ZrTiCu2 (P4mm), +1% biaxial strain in the (001) plane by PBE (remark: doubtful) → net magnetization 0.32 μB/atom
FePt3 (Cmmm), +3% biaxial strain in the (001) plane by PBE → net magnetization 1.03 μB/atom; vs observed: unstrained Fe0.25Pt0.75 (alloy, Fm-3m): saturation moment per atom = 0.94 μB (4.2 K, magnetization)
HfMnCu2F8 (I-4) by PBE+U → net magnetization 0.42 μB/atom
LiLaVO4 (P4/nmm), spins alternating (100) planes by HSE06 → net magnetization 0.00 μB/atom
La2CoMnO6 (Fm-3m) by PBE → net magnetization 0.41 μB/atom; vs observed: La2CoMnO6 (P21/c): saturation moment per atom = 0.568 μB (powder, 5 K, vibrating-sample magnetometry at 5 T)
CrKSe2 (R-3m) by PBE → net magnetization 0.75 μB/atom; vs observed: saturation moment per atom = 0.6825 μB (in a saturating field, 2 K, vibrating-sample magnetometry)
BiFeS3 (R3m) by RPBE → net magnetization 0.54 μB/atom
PaNdBa2O6 (Fm-3m) by PBEsol → net magnetization 0.30 μB/atom
FeScO3 (R-3) by WC → net magnetization 0.00 μB/atom
Rb3NaCo2F8 (P-3m1) by r2SCAN → net magnetization 0.43 μB/atom
Al2FeLa3O9 (P4/mmm) by r2SCAN (remark: doubtful: the k-mesh, or the interpolation on it, may be too coarse) → net magnetization 0.31 μB/atom
VCuBr2F (P2/m), at 10 GPa by LAK → net magnetization 0.60 μB/atom
CoRu3 (Imm2) by LDA → net magnetization 0.00 μB/atom
VZrHf2O8 (Cmmm), -3.6% biaxial strain in the (001) plane, other dimensions held by PBEsol+U → net magnetization 0.08 μB/atom
AlVO3 (R32) by AM05 → net magnetization 0.40 μB/atom
HfMoV2O8 (P2) by AM05 → net magnetization 0.30 μB/atom
CaCu5-type LaNi5 (P6/mmm), -0.8% biaxial strain in the (0001) plane by PW91 → net magnetization 0.23 μB/atom
Bh CoPt (P-6m2), at 6 GPa by vdW-DF-C09 → net magnetization 1.09 μB/atom; vs observed: CoPt (P4/mmm) at ambient pressure: net moment = 1.2 μB/atom
Fe3NiO4 (Pmmm), +2% biaxial strain in the (001) plane by LDA (remark: doubtful) → net magnetization 1.71 μB/atom
ordered Sr0.5Ca0.5CrF5 (I4/mmm) by PBE+U → net magnetization 0.43 μB/atom
NiMo6Se8 (R-3) by PBE → net magnetization 0.04 μB/atom
ordered Ba0.5Sr0.5RuO3 (Imm2) by LDA → net magnetization 0.29 μB/atom
Sn3Mn4MgK2 (I4/mmm) by PBE → net magnetization 0.00 μB/atom
FeMn2Te3 (R-3c) by revPBE → net magnetization 1.40 μB/atom
HfVO4 (Cmmm), -3% biaxial strain in the (001) plane by AM05 → net magnetization 0.17 μB/atom
fcc cobalt metal by PBE → net magnetization 1.61 μB/atom; vs observed: saturation moment per atom = 1.7 μB (fcc, bulk phase value)
ilmenite-type MnSnO3 (R-3), +1.5% uniaxial strain along [1-100] by PBE+U → net magnetization 0.00 μB/atom
Co5Fe3 (Pmm2), -0.8% biaxial strain in the (010) plane by PBEsol (remark: doubtful) → net magnetization 0.80 μB/atom
PtNi (R-3m) by PBE → net magnetization 0.51 μB/atom; vs observed: Ni0.5Pt0.5 (alloy, Fm-3m): saturation moment per atom = 0.22 μB (average moment per atom)
LaCeTe6, free-standing 2D crystal, +0.5% biaxial strain in its plane by PBEsol (remark: doubtful) → net magnetization 0.08 μB/atom
Sn2ZnMnO6 (R3) by PBE → net magnetization 0.50 μB/atom
CuRuCoNi (F-43m) by PBE+rVV10L → net magnetization 1.01 μB/atom